Computed values

rock-salt TaC in Fm-3m, cubic by isotropic Eliashberg theory in r2SCAN -> superconducting temperature by isotropic Eliashberg theory in r2SCAN 11.4 K; vs measured: superconducting temperature 9.7 K
intermetallic Ni3Sn4 in C2/m, monoclinic by isotropic Eliashberg theory in r2SCAN -> superconducting temperature by isotropic Eliashberg theory in r2SCAN 0.0 K
scandium nickel boride ScNi3B2 in Imma, orthorhombic by isotropic Eliashberg theory in r2SCAN -> superconducting temperature by isotropic Eliashberg theory in r2SCAN 0.0 K
intermetallic Zr6AgIn in Pm-3, cubic by isotropic Eliashberg theory in r2SCAN -> superconducting temperature by isotropic Eliashberg theory in r2SCAN 1.1 K
Sc2SbTe in P63/mmc, hexagonal by isotropic Eliashberg theory in r2SCAN -> superconducting temperature by isotropic Eliashberg theory in r2SCAN 0.0 K
fcc Zr by isotropic Eliashberg theory in r2SCAN -> superconducting temperature by isotropic Eliashberg theory in r2SCAN 12.2 K; vs measured: Zr (P63/mmc): superconducting temperature 0.55 K (zero field)
Li4ScPd3 in Immm by isotropic Eliashberg theory in r2SCAN -> superconducting temperature by isotropic Eliashberg theory in r2SCAN 0.0 K
YRe2SiC in Pnma, orthorhombic by isotropic Eliashberg theory in r2SCAN -> superconducting temperature by isotropic Eliashberg theory in r2SCAN 0.0 K
hafnium zirconium oxide Hf3ZrO in C2/m, monoclinic by isotropic Eliashberg theory in r2SCAN -> superconducting temperature by isotropic Eliashberg theory in r2SCAN 0.0 K
Sc2MgO in R-3m by isotropic Eliashberg theory in r2SCAN -> superconducting temperature by isotropic Eliashberg theory in r2SCAN 0.6 K
intermetallic Sc5Ni2 in C2/c, monoclinic by isotropic Eliashberg theory in r2SCAN -> superconducting temperature by isotropic Eliashberg theory in r2SCAN 3.8 K
B1 ScS by isotropic Eliashberg theory in r2SCAN -> superconducting temperature by isotropic Eliashberg theory in r2SCAN 8.5 K; vs measured: superconducting temperature 4.8 K (by specific heat, on a polycrystal)
intermetallic Nd3Lu in Pm-3m, cubic by isotropic Eliashberg theory in r2SCAN -> superconducting temperature by isotropic Eliashberg theory in r2SCAN 4.0 K
tantalum germanide TaGe in Pnma, orthorhombic by isotropic Eliashberg theory in r2SCAN -> superconducting temperature by isotropic Eliashberg theory in r2SCAN 9.7 K
intermetallic Pr2Cu2Sn3 in Cmcm, orthorhombic by isotropic Eliashberg theory in r2SCAN -> superconducting temperature by isotropic Eliashberg theory in r2SCAN 0.0 K
intermetallic Ba2PdCu in R3m, rhombohedral by isotropic Eliashberg theory in r2SCAN -> superconducting temperature by isotropic Eliashberg theory in r2SCAN 0.0 K
intermetallic Pr3Pt8Ga3 in Immm, orthorhombic by isotropic Eliashberg theory in r2SCAN -> superconducting temperature by isotropic Eliashberg theory in r2SCAN 2.8 K
HfZrN2 in R-3m by isotropic Eliashberg theory in r2SCAN -> superconducting temperature by isotropic Eliashberg theory in r2SCAN 12.6 K
intermetallic LuPt5 in Cmmm, orthorhombic by isotropic Eliashberg theory in r2SCAN -> superconducting temperature by isotropic Eliashberg theory in r2SCAN 0.7 K
kotulskite (PdTe) in P63/mmc, hexagonal by isotropic Eliashberg theory in r2SCAN -> superconducting temperature by isotropic Eliashberg theory in r2SCAN 5.4 K; vs measured: superconducting temperature 3.85 K (B8_1)
yttrium scandium germanide Y2ScGe2 in P4/mbm, tetragonal by isotropic Eliashberg theory in r2SCAN -> superconducting temperature by isotropic Eliashberg theory in r2SCAN 2.6 K
Mg3Pt5 in Cmmm by isotropic Eliashberg theory in r2SCAN -> superconducting temperature by isotropic Eliashberg theory in r2SCAN 0.0 K
strontium copper antimonide Sr3Cu4Sb4 in C2/m, monoclinic by isotropic Eliashberg theory in r2SCAN -> superconducting temperature by isotropic Eliashberg theory in r2SCAN 0.0 K
palladium gold boride Pd4AuB in C2/c, monoclinic by isotropic Eliashberg theory in r2SCAN -> superconducting temperature by isotropic Eliashberg theory in r2SCAN 0.0 K